Simulation summary

Q: What does HSE06 hybrid DFT give for Cr3Si-type Nb<sub>3</sub>Al?
A: The a-axis length is 5.160 angstrom.
Measurements on Nb3Al (Pm-3n) find a = 5.187 Å (experimental column of Table I).

Q: What does r2SCAN+rVV10 give for hexagonal Ti<sub>5</sub>Si<sub>3</sub>?
A: The a-axis length is 7.433 angstrom and the c is 5.096 angstrom.
As measured, it has a = 7.448, c = 5.114 Å (hexagonal).